* HfNb2O8Zr (C222, no. 21): r2SCAN V/N 13.6 Å3/atom
* Pb2SeTe (R-3m, no. 166): AM05 V/N 31.7 Å3/atom
* Al2LiPt (Fm-3m, no. 225): PBEsol V/N 13.8 Å3/atom [experiment: volume = 13.44 Å³/atom (diffraction)]
* NiAs-type CuSn: PET-OMAD-S (machine-learned potential) V/N 18.2 Å3/atom [experiment: volume = 19.33 Å³/atom (diffraction)]
* Ge7S2Se5 (C2/m): PET-MAD-S 1.6 (machine-learned potential) V/N 21.9 Å3/atom
* Cl2H4MnO2 (C2/m, no. 12): PBEsol (remark: not the ground state) V/N 12.8 Å3/atom [experiment: volume = 13.22 Å³/atom (diffraction)]
* Co6MoTi (P-6m2, no. 187), +1.2% biaxial strain in the (0001) plane: PBEsol V/N 11.2 Å3/atom
* Bi2MnS4 (R-3m, no. 166): rev-vdW-DF2 V/N 23.4 Å3/atom